Ba₂ZrSnO₆ (P4/mmm); DFT-HSE06; calculated energy band gap 4.02 eV; vs lab value: BaZr0.5Sn0.5O3 (alloy, Pm-3m): band gap = 4.2 eV (UV-vis diffuse reflectance at room temperature)
L10 FePt (P4/mmm), +3% uniaxial strain along [100]; AM05; wavenumber of the lowest-lying optical phonon at the Brillouin zone centre (negative if imaginary) 165.9 cm^-1
InFeF6 (P-1); DFT-r2SCAN; net magnetization 0.00 Bohr magnetons per atom
Sr₃SeTe₂ (Immm); DFT-PBEsol; average volume per atom 33.9 Å^3/atom
RhSn (P63/mmc); SG4; average volume per atom 18.7 Å^3/atom; vs lab value: RhSn (P213): volume = 16.90 Å³/atom (diffraction)
AuInSe₂ (R3m); LAK; average volume per atom 24.8 Å^3/atom
CaTlO6Br (P312), on the lattice of CaTlO6I; r2SCAN+D3(BJ)-ATM (remark: doubtful); static relative permittivity 16.2
cubic zinc peroxide; PBEsol+D3(BJ); calculated energy band gap 2.20 eV; vs lab value: ZnO2 (Pa-3): band gap = 4.6 eV (nanostructure, optical absorption)
Zr₂Cu₄ZnAl (P3̄m1); PET-OMat-S (machine-learned potential); polycrystalline shear modulus in the Voigt-Reuss-Hill approximation 56.20 GPa; Hill-averaged Young's modulus 146.3 GPa; elastic tensor component C11 198.1 GPa; elastic tensor component C12 94.07 GPa; elastic tensor component C13 76.24 GPa; elastic tensor component C33 214.7 GPa
Ag2ZnSiS4 (Pmn21), +2% biaxial strain in the (001) plane, other dimensions held; PET-OMat-S (machine-learned potential); strain energy per atom 6.728 meV atom⁻¹; mean biaxial stress (tension positive) 2.410 GPa
Ga3AlAs2Sb2 (Pmm2); DFT-HSE06; a-axis length 4.186 Å; b-axis lattice constant 4.187 Å; c 11.82 Å; density ρ 5.044 g/cc; nearest-neighbor distance averaged over all atoms 2.533 Å; distance from aluminum to the closest atom in its first coordination shell 2.498 Å
PtPdAg4 (Pmmm); DFT-PBEsol; average volume per atom 15.9 Å^3/atom
Ag₂HgGeS₃Te (Cm), +3% equibiaxial strain in (001), other strain components zero; SevenNet-0 (machine-learned potential) (remark: without LO-TO splitting); maximum zone-center phonon frequency (no LO-TO splitting) 298 cm^-1
LiAgMoO₄ (I4̄); SevenNet-0 (machine-learned potential) (remark: without LO-TO splitting); maximum zone-center phonon frequency (no LO-TO splitting) 819 cm^-1
Cs₄MoWO₄S₄ (C2); DFT-PBEsol; E_f -1.62 eV per atom
Rb₂NaTa₃O₉ (P3̄m1); HISS+SOC (remark: doubtful); direction-averaged hole mass mh (harmonic mean) 1.328 m0
L12 PtPd₃; DFT-HSE06; E_f -0.02 eV per atom
YSn₂N₃ (I4/mmm); DFT-PBEsol; electronic DOS in a window of about ±0.2 eV centered on the Fermi energy 0.292 states/eV per atom
GaAl2P2As (I-4m2); PBEsol+D3; direction-averaged hole mass mh (harmonic mean) 0.260 m0
In₃Ga₃N₅As (P3m1); DFT-r2SCAN; electronic DOS in a window of about ±0.4 eV centered on the Fermi energy 0.145 states/eV per atom
Ti2LiSb3 (P-4m2), on the lattice of Ti2ZnSb3; DFT-PBEsol; c-axis resistivity–mean free path product 24.70 10⁻¹⁶ Ω m²
MoNi₃ (P6₃/mmc); DFT-PBEsol; wavenumber of the lowest-lying optical phonon at the Brillouin zone centre (negative if imaginary) 130.2 cm^-1
AuAg₃In₂ (Pm); DFT-HSE06 (remark: without LO-TO splitting); maximum zone-center phonon frequency (no LO-TO splitting) 148 cm^-1
Cs₂AuAlH₆ (Cm); DFT-PBEsol (remark: without LO-TO splitting); maximum zone-center phonon frequency (no LO-TO splitting) 2044 cm^-1